First-principles data

crystal; symmetry; system; theory; remark; result; measured
Fe2PtPd intermetallic; P4/mmm; -; TPSS; -; "mean density of states in a window of roughly ±0.2 eV centred on EF 0.686 states/eV per atom; average electron speed at the Fermi level 4.403 10⁵ m/s; spin polarization near the Fermi level -49.79 %; maximum local spin moment 2.988 μ_B"; -
In4AlP4As; Imm2; +3% biaxial strain in the (010) plane; r2SCAN+D3(BJ); -; "strain energy 19.29 meV atom⁻¹; ⟨σ∥⟩ (tension positive) 4.048 GPa"; -
NaBiS2 (sodium bismuth sulfide); R3m; -; HSE06; -; calculated Eg^dir 2.276 eV; NaBiS2 (alloy, Fm-3m): band gap 1.4 eV (nanostructure, optical absorption)
IrAgCu3 intermetallic; Cm; -; r2SCAN+rVV10; doubtful: it includes the strain energy of another functional's geometry; formation energy from the elements 0.11 eV/atom; -
SrSiO3; Pm-3m; -; SG4; -; "wavenumber of the lowest-lying optical phonon at the Brillouin zone centre (negative if imaginary) 246.3 cm-1; average electronic part of the relative permittivity 3.988; directionally averaged long-wavelength refractive index 1.997; extraordinary minus ordinary refractive index 0.000"; SrSiO3 (monoclinic): refractive index 1.637 (at 589 nm, larger of two listed indices)
Al3As2Sb; I-4m2; -; mTASK; -; calculated Eg^dir 2.572 eV; -
1T-TiS2; -; -2% uniaxial strain along [11-20]; r2SCAN+D3(BJ); -; "mean density of states in a window of roughly ±0.2 eV centred on EF 0.087 states/eV per atom; strain energy 3.587 meV atom⁻¹; uniaxial stress σ (positive in tension) -2.953 GPa"; -
15R-SiC; -; +1.6% uniaxial strain along [11-20]; revPBE0; -; "calculated Eg^dir 4.984 eV; strain energy 3.964 meV atom⁻¹; uniaxial stress σ (positive in tension) 7.584 GPa"; unstrained SiC (3C, F-43m): smallest direct gap 6.0 eV (298 K)
SnGe7Si4; P1; +1.6% biaxial strain in the (001) plane, other dimensions held; PBEsol; -; "strain energy 6.382 meV atom⁻¹; ⟨σ∥⟩ (tension positive) 2.666 GPa"; -
Hf2In2N (hafnium indium nitride); R-3m; -; rev-vdW-DF2; -; mean atomic volume 18.7 Å3/atom; -
AgNi intermetallic; Pm-3m; -; LDA; -; "mean density of states in a window of roughly ±0.2 eV centred on EF 1.573 states/eV per atom; average electron speed at the Fermi level 2.020 10⁵ m/s; spin polarization near the Fermi level -47.23 %; maximum local spin moment 0.201 μ_B"; -
Ge3As4; Fd-3m; -; PBEsol; without LO-TO splitting; maximum zone-center phonon frequency (no LO-TO splitting) 221 cm-1; -
Ge2STe3; Cm; -; PBEsol+D3; -; mean density of states in a window of roughly ±0.2 eV centred on EF 0.169 states/eV per atom; -
InSe (indium selenide); C2/m; +1.5% biaxial strain in the (100) plane; PET-MAD-S 1.6+D3(BJ) (machine-learned potential); doubtful: it relaxed to a cell whose proportions differ from the given one's by over 8%; "strain energy 1.892 meV atom⁻¹; ⟨σ∥⟩ (tension positive) 0.755 GPa"; -
InGaAsSb; P4mm; -0.75% biaxial strain in the (001) plane; r2SCAN; -; strain component in the direction normal to (001) 0.500 %; -
CsAg2RhCl6 (cesium silver rhodium chloride); R-3; -; r2SCAN; -; "a 6.704 Å; c 23.59 Å; mass density 3.605 g/cm³; avg. NN distance rNN 2.540 Å"; -
VRu2Cd intermetallic; Fm-3m; at 10 GPa; PBEsol; without LO-TO splitting; maximum zone-center phonon frequency (no LO-TO splitting) 245 cm-1; -
Sn2ClF5; I4mm; on the lattice of Pb2ClF5; SCAN0; -; calculated Eg^dir 6.158 eV; -
Ca2SnF8; C2/m; -; PBEsol; -; "wavenumber of the lowest-lying optical phonon at the Brillouin zone centre (negative if imaginary) 102.0 cm-1; average electronic part of the relative permittivity 2.299; directionally averaged long-wavelength refractive index 1.516"; -
NiB4; R-3m; -1% biaxial strain in the (0001) plane; LDA; -; calculated bandgap energy 0.00 eV; -
VCu3 intermetallic; Pm-3m; on the lattice of VIr3; TM; -; calculated bandgap energy 0.00 eV; -
MgHfZrPd intermetallic; P4mm; -; LDA; -; "mean density of states in a window of roughly ±0.2 eV centred on EF 0.546 states/eV per atom; average electron speed at the Fermi level 4.728 10⁵ m/s"; -
BaSnF6 (barium tin fluoride); Fm-3m; -; r2SCAN; -; formation energy from the elements -3.31 eV/atom; -
MgFeO2 (magnesium iron oxide); I4_1/amd; -; MACE-MPA-0 (machine-learned potential); doubtful: it relaxed to a cell whose proportions differ from the given one's by over 8%; bulk modulus B 138 GPa; -